Computed values

Nd5Co2In4 [No. 55] was studied in PBE, where its a-axis lattice constant equals 8.198 Å, its lattice parameter b equals 18.43 Å and its c-axis length equals 3.717 Å.
RuPtCu2Al2 [No. 42] was studied in r2SCAN, where its a-axis lattice constant equals 4.843 Å, its lattice parameter b equals 9.441 Å, its c-axis length equals 7.316 Å, its volumetric mass density equals 9.476 g/cm^3 and its mean NN distance equals 2.492 Å.
Within r2SCAN, KInP2S7 [No. 5] (external pressure of 0.5 GPa) is found to have an a-axis lattice constant of 8.764 Å, a lattice parameter b of 10.03 Å, a c-axis length of 6.316 Å, a volumetric mass density of 2.661 g/cm^3, a mean NN distance of 2.205 Å and a shortest K–neighbor distance in the first coordination shell of 3.372 Å. When KInP2S7 (C2) is measured, a = 8.751, b = 9.969 Å (X-ray diffraction, on the paper's own axes). When KInP2S7 (phase not stated) at ambient pressure is measured, the density is 2.686 g/cm³ (single crystal, calculated from X-ray cell).
Within PBEsol, Co3GaAl2In [No. 12] is found to have an a-axis lattice constant of 5.788 Å, a lattice parameter b of 8.253 Å, a c-axis length of 4.888 Å, a volumetric mass density of 7.150 g/cm^3, a mean NN distance of 2.455 Å and a conventional-cell β of 124.3 °.